Calculated properties

With HISS, we obtain for ZrZnIr<sub>2</sub> (space group I4/mmm, No. 139) a volume of 15.4 Å^3/atom. With DFT (r2SCAN), we obtain for Cu2MnSiS3Te (space group Cm) (remark: not the ground state) a formation enthalpy of -0.58 eV per atom. With DFT (PBEsol), we obtain for Ag4SnSb (space group P4/mmm) (+0.5% biaxial strain in the (110) plane) a DOS within ~0.2 eV of E<sub>F</sub> of 0.319 states/eV per atom, a strain energy E<sub>s</sub> of 0.350 meV atom⁻¹ and a mean in-plane stress σ<sub>∥</sub> (positive = tensile) of 0.657 GPa. With AK13, we obtain for Li<sub>2</sub>CsF<sub>3</sub> (space group I4/mmm, No. 139) a ⟨ε<sub>∞</sub>⟩ of 2.124, an orientationally averaged refractive index in the long-wavelength limit of 1.458 and an optical anisotropy Δn (n<sub>e</sub> − n<sub>o</sub>) of -0.007. With HISS, we obtain for MgBaN<sub>12</sub> (space group F222, No. 22) (remark: doubtful) a m<sub>h</sub>* (harmonic average over directions) of 1.948 m_0. Measurements on LiInS2 (Pna21) find a refractive index of 2.1841 (single crystal, at 650 nm, least principal value, as-grown). Calculations on LiInS2 (space group P3m1) with DFT (PBEsol) yield a lowest zone-center optical phonon frequency (negative if imaginary) of 109.3 1/cm, a ⟨ε<sub>∞</sub>⟩ of 5.932, an orientationally averaged refractive index in the long-wavelength limit of 2.436 and an optical anisotropy Δn (n<sub>e</sub> − n<sub>o</sub>) of -0.361. Calculations on PtFrF<sub>6</sub> (space group R-3m, No. 166) (under biaxial strain of +2% in the (0001) plane, other dimensions fixed) with DFT (r2SCAN) yield an avg. NN distance r<sub>NN</sub> of 2.078 Å, a minimum first-shell coordination distance d<sub>min</sub> of F of 1.900 Å and a maximum distance from F to its first-shell neighbors of 1.900 Å. Calculations on Zn<sub>2</sub>Ni<sub>3</sub>W (space group P4/mmm, No. 123) with DFT (PBEsol) yield a C<sub>33</sub> of 239.4 GPa, a C<sub>44</sub> of 137.2 GPa, a Drude ħω_p (rms average over x, y and z) of 5.274 eV, a ħω_p,ab of 5.465 eV, an intraband plasma frequency ω<sub>p</sub> (E ∥ c) of 4.870 eV and a direction-averaged resistivity scaling figure of merit (ρ<sub>0λ</sub>) of 10.12 10⁻¹⁶ Ω m². Calculations on TaAs (space group I4<sub>1</sub>md, No. 109) (+1.5% [001] uniaxial strain) with AM05 yield a lowest zone-center optical phonon frequency (negative if imaginary) of 124.8 1/cm. Experimentally, Si0.5Ge0.5 (diamond-type random alloy, Fd-3m) has a highest zone-centre phonon of 490 cm⁻¹ (film, 300 K, Raman scattering). With Tersoff (force field), we obtain for 2H-SiGe (+1.2% shear, axes [11-20] and [0001]) (remark: without LO-TO splitting) an ω<sub>max</sub>(Γ) of 449 1/cm. Calculations on AlGaP<sub>2</sub> (space group R-3m, No. 166) (under biaxial strain of +3% in the (0001) plane) with DFT (r2SCAN) (remark: without LO-TO splitting) yield an ω<sub>max</sub>(Γ) of 456 1/cm. Calculations on AuLaO<sub>2</sub> (space group R-3m, No. 166) with optPBE-vdW (remark: without LO-TO splitting) yield an ω<sub>max</sub>(Γ) of 604 1/cm. With DFT (PBEsol), we obtain for Zn<sub>4</sub>SSe<sub>2</sub>Te (space group Pmm2, No. 25) a lowest zone-center optical phonon frequency (negative if imaginary) of 50.33 1/cm. When CaMgSi (Pnma) is measured, the band gap is 0.26 eV (photoemission). With DD-r2SCANH, we obtain for CaMgSi (space group F-43m) a calculated minimum direct band gap of 1.741 eV. Calculations on W<sub>4</sub>InScCu<sub>2</sub>O<sub>16</sub> (space group C2, No. 5) with hybrid DFT (HSE06) yield a volume of 11.7 Å^3/atom. With HISS, we obtain for Sn<sub>3</sub>Si<sub>2</sub>Ge (space group Cm, No. 8) a volume of 27.0 Å^3/atom.